Crystal  Symmetry  Functional  ⟨ε_static⟩  Mean polar phonon frequency [meV]  Average phonon energy [meV]  experiment
Zn₂InPN₄  Pmn2₁  r2SCAN  10.7  79  54  -
clinopyroxene magnesium metagermanate  -  r2SCAN  8.0  77  52  MgGeO3 (Pbca): static permittivity 6.8 (polycrystal, microwave dielectric measurement)
tetragonal barium dioxide  -  r2SCAN  14.4  43  31  static permittivity 10.7 (298 K, at 2 MHz)
Hf₂ON₂  I4/mmm  r2SCAN  11.7  93  47  -
Ag₂AlBS₄  I4̄  r2SCAN  8.5  42  33  -
ferroelectric lithium metatantalate  R3c  r2SCAN  35.8  83  47  static permittivity 45 (single crystal)
orthorhombic calcium zirconium oxide  -  r2SCAN  37.4  73  40  static permittivity 28 (ceramic, 293 K, at 5 GHz)
BaAg2SnS4  I222  r2SCAN  12.1  22  19  -
Ag3AuSe2  I4132  r2SCAN  22.1  14  11  -
digallium pentatelluride  I4/m  r2SCAN  21.7  19  14  -
fluorite cerium(IV) oxide  -  r2SCAN  27.9  67  37  static permittivity 26 (bulk)
boron subphosphide  R3̄m  r2SCAN  7.6  63  85  -
Ga3AlO6  R-3  r2SCAN  12.6  85  52  -
HgP₂  Pna2₁  r2SCAN  15.5  16  28  -
Cu₂InBS₄  I4̄  r2SCAN  10.3  36  32  -
SnGe3O8  Immm  r2SCAN  14.0  78  54  -
Cu₂CdSiTe₂Se₂  Fmm2  r2SCAN  12.1  22  19  -
takedaite (tricalcium diborate)  -  r2SCAN  10.2  62  59  -
Al₁₁O₁₅N  P1  r2SCAN  8.7  102  62  -
IrSb2  P21/c  r2SCAN  29.5  23  19  -
grossite (CA2)  -  r2SCAN  8.5  64  58  static permittivity 8.45 (powder, microwave dielectric measurement)
chalcopyrite silver aluminium telluride  -  r2SCAN  9.4  30  18  -
RhSbSe  P2₁3  r2SCAN  24.9  26  22  -
ordered Mg₀.₅Cd₀.₅Te  P3m1  r2SCAN  8.6  26  16  -